Calculated properties

At the PET-MAD-S 1.6 (machine-learned potential) level, TiVMo6 (space group P4/mmm) (remark: without LO-TO splitting) shows a highest zone-center phonon of 275 cm⁻¹.
According to PBEsol, GeS2 (space group Fdd2) (under uniaxial strain of -1.6% in the [010] direction) has a lattice constant a of 11.03 Å, a lattice constant b of 22.19 Å, a lattice constant c of 7.983 Å, a density of 2.788 g/cm³, a mean distance to the nearest neighbour of 2.226 Å and a shortest distance from S to its first shell of neighbours of 2.223 Å. Measurements on GeS2 (Fdd2) find a = 11.66, b = 22.34, c = 6.86 Å (diffraction, on the paper's own axes). Measurements on unstrained GeS2 (orthorhombic, Fdd2) find a density of 3.01 g/cm³.
At the LDA level, Ni6SnSb (space group P-6m2) shows a volume of 12 Å³ per atom.
According to r2SCAN+rVV10, Pb3Zn2S2Se3 (space group R3m) has a theoretical smallest direct gap of 0.897 eV.
At the HSE06 level, Ge4P5N3 (space group R3) shows a theoretical band gap of 0.0 eV.
According to LDA, Ir2Ni (space group Immm) has a volume of 13 Å³ per atom.
According to GW (G0W0@r2SCAN), Ag2CdGeTe2Se2 (space group C2) (-1.5% biaxial strain in the (100) plane) has a theoretical band gap of 0.6 eV.
According to MACE-MPA-0 (machine-learned potential), Ta4NbVC3 (space group P3m1) (remark: without LO-TO splitting) has a highest zone-center phonon of 586 cm⁻¹.